Calculated properties

When monoclinic Sr2IrGa2 (C2/m, monoclinic) is calculated with GAM, the N(E) within ~0.2 eV of EF is 0.675 states/eV per atom.

We ran PBEsol on hexagonal RbTlSc2S4 (P-6m2, hexagonal) and found that its G_VRH is 32.02 GPa, its Hill-averaged Young's modulus is 80.37 GPa, its C11 is 95.00 GPa, its C12 is 32.63 GPa and its C13 is 32.27 GPa.

We ran LDA on trigonal PdCo3Au3In5 (P3m1, trigonal) and found that its calculated Eg is 0.00 eV.

We ran RPA@r2SCAN on cubic ScP (Pm-3m, cubic) and found that its formation energy is -1.00 eV/atom. In experiments on ScP (Fm-3m), the formation enthalpy is -343 kJ/mol (298 K, Knudsen effusion at 1767-2209 K).

When tetragonal V4Zn4Co (I4/mmm, tetragonal) is calculated with r2SCAN, the N(E) within ~0.2 eV of EF is 0.628 states/eV per atom.

When tetragonal GeTiO3 (I4/m, tetragonal) is calculated with MS0 (remark: doubtful: it includes the strain energy of another functional's geometry), the formation energy is -2.36 eV/atom.

We ran PBEsol on orthorhombic AgGaSe2 (Ibam, orthorhombic) and found that its formation energy is -0.33 eV/atom. As measured, AgGaSe2 (I-42d) has a formation enthalpy of -239.4 kJ/mol (298 K, EMF).

We ran HSE06 on monoclinic Cu2MgSiSSe3 (Cm, monoclinic) (same cell size and shape as Cu2MnSiSSe3) and found that its calculated direct band gap is 2.293 eV and its median optical transition energy is 6.594 eV.

When orthorhombic Ti3V2Co3 (Immm, orthorhombic) is calculated with PBEsol, the N(E) within ~0.2 eV of EF is 0.974 states/eV per atom, the spin polarization around the Fermi energy is 11.63 % and the maximum atom-resolved spin moment is 0.707 Bohr magnetons.

When tetragonal DyPtSb (I-4m2, tetragonal) is calculated with PBEsol+SOC, the N(E) within ~0.4 eV of EF is 1.835 states/eV per atom, the maximum atom-resolved spin moment is 4.631 Bohr magnetons and the maximum absolute local orbital moment is 2.574 Bohr magnetons.

We ran SCAN on Ti2V2Si2C (Cm) (at 12 GPa) and found that its calculated Eg is 0.00 eV.

When trigonal TiVPb2S8 (P-3m1, trigonal) is calculated with PBEsol+DMFT, the largest long-lived d-shell local moment in the paramagnetic state is 1.284 Bohr magnetons, the largest instantaneous d-shell magnetic moment is 2.075 Bohr magnetons and the effective mass enhancement is 2.078.

When monoclinic MgMnMo2O8 (P2, monoclinic) ((010) in-plane biaxial strain of -0.5%) is calculated with PBEsol, the magnetic moment is 0.42 μ_B/atom.

We ran MEAM (force field) on VCo3 (Pm-3m) (+1.6% biaxial strain in the (001) plane) and found that its volume is 11.3 Å³ per atom. In the lab, unstrained VCo3 (P6/mmm) shows a volume of 11.21 Å³/atom (diffraction).

When Ba2RuHgO6 (Fm-3m) is calculated with r2SCAN, the magnetic moment is 0.20 μ_B/atom.

We ran GW (G0W0 from HSE06) on Si2H8N2 (P21/c) (at 2 GPa) and found that its calculated Eg is 5.25 eV.